Computed values

DFT (PBEsol) predicts that ScInGeSiO7 (P1) has a cell parameter a of 4.832 Å, a b of 5.443 Å, a cell length c of 5.448 Å, a density ρ of 4.594 g/cm^3 and an average distance from each atom to its closest neighbor of 1.759 Å.

DFT (PBEsol) predicts that monoclinic ZrO$_{2}$ (+1.6% isotropic strain within the (010) plane) has a cell parameter a of 5.210 Å, a b of 5.139 Å, a cell length c of 5.380 Å, a density ρ of 5.762 g/cm^3, an average distance from each atom to its closest neighbor of 2.079 Å and a distance from zirconium to the closest atom in its first coordination shell of 2.041 Å. In experiments on ZrO2 (P21/c), a = 5.148, b = 5.203, c = 5.316 Å (on the paper's own axes). In experiments on unstrained ZrO2 (monoclinic, P21/c), the density is 5.65 g/cm³.